DFT results

CaPb$_{2}$SnTe$_{4}$ (space group P4/mmm), (001) biaxial strain, ε = +1.2% / DFT-r2SCAN / computed smallest direct gap: 1.109 eV
scheelite lutetium orthovanadate / PBEsol+U / computed smallest direct gap: 2.869 eV; vs lab value: LuVO4 (I41/amd): band gap = 3.76 eV (optical absorption)
CsAgHgSe$_{2}$ (space group I-4m2) / r²SCAN0 / computed smallest direct gap: 1.928 eV
delafossite silver indium oxide (space group R-3m), +1% axial strain in the [11-20] direction / DFT-HSE06 / computed smallest direct gap: 2.603 eV; vs lab value: unstrained AgInO2 (3-layer polytype, R-3m): smallest direct gap = 3.0 eV (powder, diffuse reflectance)
Ba2TlInBr5Cl (space group P1) / GW (G0W0@PBEsol) / computed smallest direct gap: 5.358 eV
ordered WS$_{1.25}$Se$_{0.75}$ (space group P3m1) / LDA (VWN) / computed smallest direct gap: 0.665 eV
InMoO$_{4}$F (space group C2/m), pressurized to 1.5 GPa / DD-RSH-CAM / computed smallest direct gap: 7.617 eV
rock-salt gallium nitride (space group Fm-3m), -2% axial strain in the [001] direction / DFT-HSE06 / computed smallest direct gap: 4.113 eV; vs lab value: unstrained GaN (hexagonal, P63mc): band gap = 3.4 eV
delafossite YCuO$_{2}$ (space group R-3m) / WC / computed smallest direct gap: 2.675 eV
AuInTe$_{2}$ (space group P1), +1.6% (001) biaxial strain, out-of-plane dimension fixed / DFT-HSE06 / computed smallest direct gap: 1.619 eV / strain energy: 2.910 meV atom⁻¹ / average in-plane normal stress (+ tensile, − compressive): 0.831 GPa
NaBiSTe (space group R3m) / DSH / computed smallest direct gap: 2.216 eV
β-mercury sulfide (space group F-43m) / HSE06+D3(BJ) / computed smallest direct gap: 0.429 eV; vs lab value: HgS (F-43m): optical gap = 0.54 eV (film, absorption edge from transmission and reflection)
SnSiO4 (space group Cmmm), +4.5% shear strain between [001] and [010] / DFT (LDA) / computed smallest direct gap: 2.139 eV
AsSeCl (space group P3m1), (0001) biaxial strain, ε = +1.5% / r²SCAN+D4 / computed smallest direct gap: 1.333 eV
rock-salt ZnO (space group Fm-3m), -0.5% uniaxial strain along [001] / r²SCAN50 / computed smallest direct gap: 7.865 eV / strain energy: 0.140 meV atom⁻¹ / σ (uniaxial, tension positive): -0.968 GPa; vs lab value: unstrained ZnO (P63mc): band gap = 3.2 eV (bulk)
MgZn3O4 (space group I-42m), +1% uniaxial strain along [100] / GW (G0W0@HSE06) / computed smallest direct gap: 3.793 eV; vs lab value: Mg0.25Zn0.75O (alloy, wurtzite, P63mc): band gap = 3.8 eV (film, 300 K, optical absorption)
BaLu$_{2}$O$_{4}$ (space group Cmcm) / HSEsol / computed smallest direct gap: 4.328 eV
Sr$_{2}$PbO$_{4}$ (strontium orthoplumbate) (space group I4/mmm) / DFT-r2SCAN / computed smallest direct gap: 2.221 eV; vs lab value: Sr2PbO4 (Pbam): optical gap = 1.75 eV (roughly, at room temperature, by diffuse reflectance, on a powder)
ScWN$_{3}$ (space group P2$_{1}$/m), using the YWN$_{3}$ cell parameters / DFT-HSE06 / computed smallest direct gap: 2.378 eV
CaO$_{2}$ (calcium peroxide) (space group Pna2$_{1}$), (001) biaxial strain, ε = -1% / DSH / computed smallest direct gap: 8.293 eV
Cs$_{2}$YScS$_{4}$ (space group P-3m1) / DFT-HSE06 / computed smallest direct gap: 3.595 eV
fergusonite LaNbO4 (space group C2/c), +1.6% uniaxial strain along [001], other dimensions held / DFT-HSE06 / computed smallest direct gap: 5.408 eV; vs lab value: LaNbO4 (C2/c): optical gap = 4.35 eV (from a fit that allows for excitons, at an unstated temperature, by diffuse reflectance, on a powder)
Ba$_{2}$LaAsO$_{6}$ (space group C2/m) / DD-RSH-CAM / computed smallest direct gap: 7.292 eV
ordered In$_{0.5}$Ga$_{0.5}$S$_{0.5}$Se$_{0.5}$ (space group Cm) / HSE06+D3(BJ) / computed smallest direct gap: 1.252 eV